{"compound": "monoclinic Sc₂InGa₃N₆", "space_group": "#6", "system": "(001) in-plane biaxial strain of -1%", "method": "PET-OMAD-S (machine-learned potential)", "volume [Å³/atom]": 10.4}
{"compound": "orthorhombic Lu₂Mn₃B₂P₄", "space_group": "#65", "method": "PBE", "lattice constant a [Å]": 8.570, "lattice constant b [Å]": 9.509, "lattice constant c [Å]": 3.577}
{"compound": "Na2SeO4", "space_group": "Fddd", "system": "+2.4% uniaxial strain along [001]", "method": "PBE+D3(BJ)", "theoretical smallest direct gap [eV]": 2.934}
{"compound": "trigonal NbSi₄C₅", "space_group": "#156", "method": "PBE", "remark": "without LO-TO splitting", "highest zone-center phonon [cm-1]": 846}
{"compound": "orthorhombic ZnInAlO₄", "space_group": "#74", "system": "under uniaxial strain of -1.5% in the [010] direction", "method": "HSE03", "theoretical smallest direct gap [eV]": 3.688}
{"compound": "SnS", "system": "freestanding sheet, biaxial strain ε_∥ = +0.75%", "method": "HSE03", "theoretical smallest direct gap [eV]": 1.782}
{"compound": "rhombohedral IrCo", "space_group": "#166", "method": "MACE-MPA-0 (machine-learned potential)", "volume [Å³/atom]": 13.0}
{"compound": "Al2PSb", "space_group": "P-4m2", "method": "PBE+D4", "bulk modulus [GPa]": 68}
{"compound": "trigonal HfZr₂CN₂", "space_group": "#164", "system": "in the HfNb₂CN₂ lattice", "method": "PBEsol", "resistivity times mean free path, ρλ (along c) [10⁻¹⁶ Ω m²]": 9.521}
{"compound": "dhcp Al", "method": "PBEsol", "density of states within about 0.2 eV of the Fermi level [states/eV per atom]": 0.401}
{"compound": "monoclinic YScIn₂N₄", "space_group": "#10", "system": "under uniaxial strain of +0.5% in the [100] direction", "method": "PBEsol", "volume [Å³/atom]": 12.6}
{"compound": "hexagonal Rb₆AuCuO₂", "space_group": "#187", "method": "PBE0", "theoretical smallest direct gap [eV]": 2.812}
{"compound": "orthorhombic AgCuHgI₄", "space_group": "#16", "system": "(001) in-plane biaxial strain of +2%, no out-of-plane cell relaxation", "method": "PBE", "energy relative to the unstrained cell [meV/atom]": 2.837, "mean in-plane stress, positive in tension [GPa]": 0.630}
{"compound": "tetragonal SiIn", "space_group": "#119", "system": "at 0.5 GPa", "method": "PW91", "density of states within about 0.2 eV of the Fermi level [states/eV per atom]": 0.519, "mean Fermi velocity [10⁵ m/s]": 9.963}
{"compound": "4H-Ge", "space_group": "#194", "system": "shear strain of +3.6% between the [1-100] and [11-20] directions", "method": "PET-MAD-S 1.6 (machine-learned potential)", "remark": "without LO-TO splitting", "highest zone-center phonon [cm-1]": 288, "experimental value": "unstrained Ge (Fd-3m): highest zone-centre phonon 301 cm⁻¹ (Raman spectroscopy)"}
{"compound": "2H-SiC", "method": "GFN1-xTB (tight binding)", "bulk modulus [GPa]": 203, "experimental value": "SiC (phase not stated): bulk modulus 230.2 GPa (Birch-Murnaghan fit to 68.4 GPa with K0' = 4, diamond anvil cell compression)"}
{"compound": "PbMgSeTe", "space_group": "R3m", "method": "PBEsol", "volume [Å³/atom]": 26.9}
{"compound": "tetragonal HfCoNiSi₂", "space_group": "#119", "system": "under uniaxial strain of +3% in the [001] direction", "method": "LDA", "density of states within about 0.2 eV of the Fermi level [states/eV per atom]": 0.751, "largest spin moment on one atom [μB]": 0.000}
{"compound": "orthorhombic FeCoPtNi", "space_group": "#47", "method": "TPSS", "magnetic moment [μB/atom]": 1.40, "experimental value": "Fe0.25Co0.25Ni0.25Pt0.25 (alloy, Fm-3m): saturation moment per atom 1.464 μB (magnetization isotherm at 50 K)"}
{"compound": "trigonal CoAgNi", "space_group": "#156", "system": "under uniaxial strain of -2.25% in the [0001] direction", "method": "MACE-MPA-0 (machine-learned potential)", "energy relative to the unstrained cell [meV/atom]": 4.645, "uniaxial stress, positive in tension [GPa]": -4.968}
{"compound": "Ga4Se3S", "space_group": "P3m1", "system": "-1.2% biaxial strain in the (0001) plane", "method": "PBE+D3(BJ)", "strain normal to the (0001) plane [%]": 0.715}
{"compound": "Mn", "space_group": "Fm-3m", "system": "at 8 GPa", "method": "PBE", "remark": "doubtful", "lattice constant a [Å]": 3.478, "density [g/cm³]": 8.677, "mean distance to the nearest neighbour [Å]": 2.459, "shortest distance from Mn to its first shell of neighbours [Å]": 2.459, "longest distance from Mn to its first shell of neighbours [Å]": 2.459, "change in volume [%]": -2.611, "experimental value": "Mn (cubic complex, I-43m) at ambient pressure: density 7.47 g/cm³ (298 K)"}
{"compound": "trigonal La₂ScTl₉", "space_group": "#164", "method": "PET-OMAD-S (machine-learned potential)", "remark": "without LO-TO splitting", "highest zone-center phonon [cm-1]": 142}
{"compound": "trigonal Ti₂SiCN₂", "space_group": "#156", "method": "PET-OMat-S (machine-learned potential)", "remark": "without LO-TO splitting", "highest zone-center phonon [cm-1]": 748}
{"compound": "trigonal Sn₃S₂Se", "space_group": "#164", "system": "in the Pb₃S₂Se lattice", "method": "r2SCAN", "shear modulus (Hill average) [GPa]": 27.64, "Young's modulus (Hill average) [GPa]": 67.20, "elastic constant C11 [GPa]": 73.86, "elastic constant C12 [GPa]": 19.63, "elastic constant C13 [GPa]": 24.98, "elastic constant C33 [GPa]": 67.39}
{"compound": "hexagonal ScMn₆GaGe₅", "space_group": "#187", "method": "PBE", "lattice constant a [Å]": 5.109, "lattice constant c [Å]": 8.157}
{"compound": "hexagonal AuNiIn", "space_group": "#194", "method": "PBEsol", "formation energy [eV/atom]": -0.12}
{"compound": "rhombohedral ordered CdS₀.₅Se₀.₅", "space_group": "#160", "method": "PBEsol", "remark": "without LO-TO splitting", "highest zone-center phonon [cm-1]": 264}
{"compound": "trigonal MnCdSeTe", "space_group": "#156", "method": "LDA", "density of states within about 0.2 eV of the Fermi level [states/eV per atom]": 0.474, "mean Fermi velocity [10⁵ m/s]": 3.015, "spin polarisation near the Fermi level [%]": -15.72, "largest spin moment on one atom [μB]": 4.082}
{"compound": "hexagonal LaRu₃As₂", "space_group": "#191", "method": "MACE-MPA-0 (machine-learned potential)", "elastic constant C44 [GPa]": 65.08, "Poisson's ratio (Hill average)": 0.294, "longitudinal speed of sound in a polycrystal [km/s]": 5.237, "transverse speed of sound in a polycrystal [km/s]": 2.826, "elastic Debye temperature [K]": 360.0}
{"compound": "TiBiFe2O6", "space_group": "R3", "system": "+3% biaxial strain in the (0001) plane", "method": "PBE", "density of states within about 0.2 eV of the Fermi level [states/eV per atom]": 0.704, "largest spin moment on one atom [μB]": 3.422}
{"compound": "trigonal Bi₅SbSe₃Te₃", "space_group": "#156", "method": "rVV10", "formation energy [eV/atom]": -0.26}